First-principles data

Compound & Space group & Case & Theory & Result & experimental value \\
\hline
Co1 Tc2 Ti1 V2 & P-3m1, No. 164 & - & r²SCAN & formation enthalpy -0.40 eV/atom & - \\
Cd2 Cl6 Cs1 Rb1 & Pmn21, No. 31 & (210) surface & r2SCAN+rVV10 & surface energy per unit area 0.35 J m⁻² & - \\
La2NiO4 & P42/ncm & (113) surface & r²SCAN & surface energy per unit area 1.08 J m⁻² & - \\
half-Heusler HfCoAs & - & (110) surface, spin-unpolarized & r²SCAN & VBM depth below vacuum 3.89 eV & - \\
Br40 C8 Ca3 Pr22 & P-1, No. 2 & - & r2SCAN+rVV10 & bulk modulus B 28 GPa & - \\
Be15 Ga2 Te24 Zn7 & P1, No. 1 & - & r2SCANh & computed band-gap energy 1.56 eV & - \\
Au1 O2 Y1 & P63/mmc, No. 194 & - & r²SCAN & bulk modulus B 125 GPa & - \\
Ag2 K13 P5 & P63/mmc, No. 194 & - & HSE06 & computed minimum direct band gap 1.17 eV; computed Eg^SOC 1.09 eV & - \\
O6 Pb2 Zr1 & Pbcn, No. 60 & - & HSE06 & computed minimum direct band gap 2.16 eV & - \\
CaAg3Ta11O30 & R3 & - & r²SCAN & volume 12.4 Å³ per atom & - \\
C2 Mn5 & C2/c, No. 15 & - & r²SCAN & volume 10.3 Å³ per atom & volume = 9.66 Å³/atom (298 K, diffraction) \\
Al2 Mg1 Te4 & R-3m, No. 166 & - & r2SCAN+rVV10 & computed band-gap energy 1.16 eV & - \\
Ba1 O24 Sn7 Ti8 & R3, No. 146 & - & HSE06 & computed band-gap energy 2.40 eV & - \\
Al1 Ga5 O9 & P-3, No. 147 & - & r2SCAN+rVV10 & formation enthalpy -2.34 eV/atom & - \\
W2MoGe & P4/nmm & (001) surface & r²SCAN & WF 4.52 eV & - \\
Ge7 Hf1 O16 & P2, No. 3 & - & r²SCAN & volume 15.7 Å³ per atom & - \\
B1 Be3 Cu2 & R-3m, No. 166 & (10-11) surface & PBEsol & surface energy per unit area 1.82 J m⁻² & - \\
Cu17 Ga1 P9 & I-4m2, No. 119 & (301) surface, slab: large & r²SCAN & energy of adsorption of H2O (r²SCAN meta-GGA) -0.42 eV; energy of adsorption of NH3 (r²SCAN meta-GGA) -0.81 eV; r2SCAN adsorption energy difference (H2O minus NH3) 0.40 eV & - \\
BaMn6Fe2Ga2As2 & I4/mmm & - & r²SCAN & formation enthalpy -0.40 eV/atom & - \\
Cs1 Si2 Ta8 Te8 & P4/m, No. 83 & - & r²SCAN & magnetic moment 0.00 μB per atom & - \\
Al1 O4 W1 & P21/c, No. 14 & (110) surface & r2SCAN+U & surface energy per unit area 1.18 J m⁻² & - \\
Cu1 O2 Ti4 & P63/mmc, No. 194 & - & r²SCAN & density 5.57 g/cc; decomposition energy ΔEd (compound minus competing phases) 138 meV/atom; cohesion energy 5.62 eV/atom; N(EF) 0.72 per eV per atom & - \\
O3 Sc2 & Pbcn, No. 60 & - & HSE06 & computed band-gap energy 5.41 eV & O3 Sc2 (Ia-3): band gap = 5.7 eV \\
Au3 Mg2 Nb1 O6 & C2/m, No. 12 & - & HSE06 & computed band-gap energy 1.56 eV & - \\
Ga1 O1 & Pbca, No. 61 & - & r²SCAN & volume 14.3 Å³ per atom & - \\
Cu1 Hf3 S6 & P-31m, No. 162 & - & r²SCAN & computed band-gap energy 0.00 eV & - \\
B2 Mg1 Os1 & Pnma, No. 62 & - & r²SCAN & shear modulus 103 GPa; Young's modulus E 266 GPa & - \\
O2 Pd1 & Pnnm, No. 58 & - & HSE06 & computed band-gap energy 1.46 eV & - \\
Na2 Se4 Zn1 Zr1 & Cm, No. 8 & - & r2SCAN+rVV10 & bulk modulus B 40 GPa & - \\
In1 S4 Zn2 & R-3m, No. 166 & - & r2SCAN+rVV10 & formation enthalpy -0.66 eV/atom & - \\
N36 Na11 Zr24 & Pmmm, No. 47 & - & r²SCAN & density 5.54 g/cc; decomposition energy ΔEd (compound minus competing phases) 58 meV/atom; cohesion energy 6.07 eV/atom; N(EF) 0.16 per eV per atom & - \\
NbVB2 & Cmcm & dilute Cu solute & r²SCAN & enthalpy of solution of Cu 2.00 eV; copper solution energy E_sol at saturation 2.00 eV; volume change per Cu solute atom 8.1 Å³; excess of the dissolution enthalpy at saturation over its element-referenced value 0.00 eV & - \\